According to DFT (PBE), In2PAs in P-4m2 (+3% [100] uniaxial strain) has a volume per atom of 28.2 Å3/atom.
According to DFT (PBE), PbMg3Se2Te2 in R3m has a volume per atom of 25.9 Å3/atom.
According to DFT (PBE), Ga2AlBSb4 in Pm has a volume per atom of 26.9 Å3/atom.
At the DFT (PBE) level, HoFe2Al9 in P6/mmm shows a volume per atom of 16.4 Å3/atom.
At the DFT-LDA level, ZrNiSi2 in Pmn21 (ε_biax = -0.8% in the (001) plane) shows a volume per atom of 13.6 Å3/atom.
According to PBE+U, Gd3Ni2Ga5Ge4 in Immm has a volume per atom of 18.6 Å3/atom.
According to SevenNet-l3i5 (machine-learned potential), Na2CuF4 in P21/c (+1% [010] uniaxial strain) has a volume per atom of 12.8 Å3/atom. Experimentally, unstrained Na2CuF4 (P21/c) has a volume of 12.26 Å³/atom (diffraction).
At the PET-OMAD-S (machine-learned potential) level, NbN in P-62m shows a volume per atom of 11.3 Å3/atom. As measured, NbN (Fm-3m) has a volume of 10.50 Å³/atom (diffraction).
According to DFT (PBE), rock-salt ScN has a volume per atom of 11.5 Å3/atom. Measurements on it find a volume of 11.39 Å³/atom (diffraction).
According to PET-OMat-S (machine-learned potential), Ca2TiNbO6 in P4/mmm has a volume per atom of 12.6 Å3/atom.
According to GFN1-xTB (tight binding), AlB3N4 in Pmm2 (remark: doubtful: it relaxed to a cell whose proportions differ from the given one's by over 8%) has a volume per atom of 11.5 Å3/atom.
At the DFT (PBE) level, Ba3Mg2Bi3 in P-4m2 (at 4.5 GPa) shows a volume per atom of 33.5 Å3/atom.
According to DFT-LDA, In4S5Se in C2 (-0.5% [100] uniaxial strain) has a volume per atom of 21.9 Å3/atom.
According to PET-MAD-S 1.6 (machine-learned potential), NaCl-type AgI has a volume per atom of 29.2 Å3/atom. As measured, AgI (P6mm) has a volume of 34.45 Å³/atom (diffraction).
At the DFT (PBEsol) level, SiGe in Cm (-3% [100] uniaxial strain) shows a volume per atom of 21.5 Å3/atom.
According to CHGNet 0.3.0 (machine-learned potential), HfMoSe4 in P4/mmm has a volume per atom of 22.7 Å3/atom.